DFT results

PET-MAD-S 1.6 (machine-learned potential) predicts that TlKRb2I4 (P2/m, #10) (+1.2% uniaxial strain along [100]) has a volume of 47.5 Å^3/atom.

PBEsol predicts that ordered Mg0.8Hg0.2Se0.4Te0.6 (Imm2, #44) has a volume of 30.5 Å^3/atom.

PET-OMAD-S+D3(BJ) (machine-learned potential) predicts that InNa3I2Cl4 (P-1, #2) has a volume of 27.4 Å^3/atom.

r2SCAN+D3(BJ)-ATM predicts that WTaSe3Te (P3m1, #156) has a volume of 22.8 Å^3/atom.

r2SCAN predicts that La2PdCuGe2 (P-6m2) (at 1.5 GPa) has a volume of 22.3 Å^3/atom.

PBEsol gives AgPdTi2 (Fm-3m, #225) a volume of 16.0 Å^3/atom.

PBEsol predicts that CaMg3O4 (Cmmm, #65) has a volume of 10.5 Å^3/atom.

r2SCAN+rVV10 predicts that NiIrMnV (Pmmm, #47) (remark: doubtful) has a volume of 12.6 Å^3/atom.

r2SCAN+D3(BJ) gives Ga4In2TeS3Se2 (Cm, #8) a volume of 26.4 Å^3/atom.

PBEsol predicts that WTaNbAl9 (Fmm2) has a volume of 15.3 Å^3/atom.

r2SCAN predicts that BiIrZr (F-43m, #216) has a volume of 22.3 Å^3/atom.

HSE06 predicts that Ga3NPSb (P3m1, #156) has a volume of 19.8 Å^3/atom.

HISS gives GaAl2B2P5 (Cm, #8) a volume of 16.3 Å^3/atom.

PET-OMat-S (machine-learned potential) gives PbSi4C4Sn (P3m1) a volume of 14.9 Å^3/atom.

BEEF-vdW predicts that Pt3Nb (P4/mmm, #123) has a volume of 16.3 Å^3/atom. As measured, Pt3Nb (P21/m) has a volume of 15.35 Å³/atom (diffraction).

r2SCAN predicts that WRh2Al3 (P4/mmm) has a volume of 13.9 Å^3/atom.

r2SCAN+D3(BJ) gives SnHf2STeSe4 (P1, #1) (remark: doubtful: it relaxed to a cell whose proportions differ from the given one's by over 8%) a volume of 26.8 Å^3/atom.

PBEsol gives YZnMg (P-62m, #189) a volume of 23.0 Å^3/atom.

PET-MAD-S 1.6 (machine-learned potential) gives Be4NaAs3 (P4/mmm, #123) a volume of 16.4 Å^3/atom.

r2SCAN gives ordered MgZr0.5Ti0.5O3 (C2/m, #12) a volume of 11.0 Å^3/atom.

MACE-MPA-0 (machine-learned potential) gives Mo3Si4Ge2 (C2, #5) a volume of 14.1 Å^3/atom.

MACE-MPA-0+D3(BJ) (machine-learned potential) gives NbBiO4 (Cmc21, #36) a volume of 14.0 Å^3/atom. Experimentally, NbBiO4 (P-1) has a volume of 13.55 Å³/atom (diffraction).

PBEsol predicts that SnPbTe2 (R3m, #160) (-2.4% uniaxial strain along [1-100]) has a volume of 32.6 Å^3/atom.

MACE-MPA-0 (machine-learned potential) predicts that ordered CaAs0.25P2.75 (P1, #1) (+1% biaxial strain in the (100) plane) has a volume of 23.0 Å^3/atom.